Computed values

We ran TPSS on the (100) face of InN₆Sc₅ in C2/m (thickness t = 4.8 Å) (remark: doubtful: it includes the strain energy of another functional's geometry) and found that its surface formation energy is 3.1 J/m2.
When ordered BaSe₀.₂₅S₁.₇₅ in P1 is calculated with WC, the harmonic mean of the directional hole effective masses is 1.297 m₀ and the excess enthalpy over a mechanical mixture of C2/c BaSe₂ and C2/c BaS₂ is 7.674 meV per atom.
When Mo₃S₆Se₂Ta in Pm is calculated with GFN1-xTB (tight binding) (remark: doubtful: the average over energy may be far from the value at the Fermi level itself, and can even change the other way), the N(E) within ~0.4 eV of EF is 0.275 states/eV per atom.
When a (100)-oriented film of NbO₄Ti (film thickness ca. 13 Å, Miller indices {110} in the underlying tetragonal lattice, Se substitution at the outermost O positions) is calculated with PBEsol, the work function φ is 5.1 eV.
We ran PBE on the (11-20) face of AlCoCu in P3m1 (thickness t = 6.7 Å) and found that its work function φ is 4.4 eV.
We ran PBE+D3(BJ) on an isolated sheet of ordered SnS₁.₅Se₀.₅ in Pm (thickness 1 layer) (remark: doubtful) and found that its electron affinity (EA) is 5.1 eV.
When a neutral Te vacancy (next to 3 W) in WMoTe4 in P-6m2 (24-atom cell, from the pure elements) is calculated with rVV10, the ΔEf is 2.7 eV.
When Ga substituting for Si (site 1 of 5) in SnSi5C6 in P3m1 (1 in 15) is calculated with HSE06 (remark: doubtful), the net μ_spin per cell is 0.095 μ_B and the maximum spin magnetic moment on a single atom is 0.010 μ_B.
When the (10-10) face of CGeSn₂ in P6₃mc (thickness t = 16.9 Å) is calculated with PET-OMat-S (machine-learned potential), the surface formation energy is 0.3 J/m2.
When hexagonal Pd2Ge in P-62m is calculated with rev-vdW-DF2, the N(E) within ~0.2 eV of EF is 0.209 states/eV per atom.
Measurements on In0.5Al0.5N (alloy, wurtzite, P63mc) find an optical gap of 2.56 eV (film, sputtered on sapphire, degenerate n-type 10^20-10^21 cm-3, Burstein-Moss shifted). When the (11-20) face of ordered In₀.₅Al₀.₅N in R3m (thickness t = 8.3 Å) is calculated with LDA, the computed smallest valence-to-conduction band gap at the same k-point is 0.928 eV.
When the neutral point defect V_F (next to 3 F, 2 Lu and 1 Y) in F₆LuY in P2/m (periodic cell with 32 atoms) is calculated with HSE06@PBE, the computed maximum gap around the Fermi energy is 7.473 eV, the computed electronic gap between occupied and empty levels is 1.558 eV, the net μ_spin per cell is 1 μ_B and the maximum spin magnetic moment on a single atom is 0.100 μ_B.
We ran Stillinger-Weber (force field) on Cd2HgSTe2 in Imm2 and found that its lowest zone-centre optic mode frequency (negative when imaginary) is 56.41 cm^-1.
When the point defect Cl_Se in SeZn in Imm2 (-0.75% biaxial strain in the (110) plane, 1/16 doping) is calculated with PBEsol, the substitution energy is 1.3 eV.
In the lab, Ga2O3 (C2/m) shows a volume of 10.44 Å³/atom (273 K, diffraction). We ran PBEsol on beta-Ga2O3 in C2/m and found that its mean atomic volume is 11 Å3/atom.
When NbO₁₂SnSr₄Ti₂ in I4/mmm is calculated with LDA, the mean atomic volume is 12 Å3/atom.
When Al₆Co in Immm is calculated with PBE (remark: without LO-TO splitting), the highest optical phonon frequency at Γ is 415 cm^-1.
When the (010) face of ordered In₀.₂₅Al₀.₇₅N in Cm (thickness t = 8.0 Å) is calculated with PBEsol, the average nearest-neighbor distance is 1.880 angstrom, the slab thickness between the outermost nuclei is 6.791 angstrom and the smallest interatomic separation is 1.798 angstrom.
We ran PBEsol on the neutral point defect V_N (next to 1 In and 3 Sc) in ordered In₀.₅Sc₀.₅N in P3m1 ((0001)-oriented, in-plane biaxial strain of -1%, supercell size 36 atoms) (remark: doubtful: the moment doesn't fit the electron count, so bands are partly filled on this k-mesh) and found that its net μ_spin per cell is 0.777 μ_B and its maximum spin magnetic moment on a single atom is 0.065 μ_B.
When LaO₆Y₃ in P3m1 is calculated with HSE06+D3(BJ), the computed energy band gap is 5.6 eV.
We ran PBEsol on the neutral point defect Al_P (site 3 of 3) in AlAs₃Ga₅P₃ in P1 (periodic cell with 36 atoms) and found that its computed maximum gap around the Fermi energy is 0.773 eV and its computed electronic gap between occupied and empty levels is 0.000 eV.
When CHf₂Sn MAX phase is calculated with PBEsol, the N(E) within ~0.4 eV of EF is 0.345 states/eV per atom.
We ran revTPSS on GeNiTi in Pnma and found that its computed energy band gap is 0.0 eV.
As measured, AlMn (τ, P4/mmm) has an ordered moment of 1.94 μB (for Mn). We ran PBEsol on AlMn in P4/mmm and found that its N(E) within ~0.2 eV of EF is 0.539 states/eV per atom, its average electron speed at the Fermi level is 4.625 10⁵ m/s, its spin polarization near EF is -38.48 % and its maximum spin magnetic moment on a single atom is 2.228 μ_B.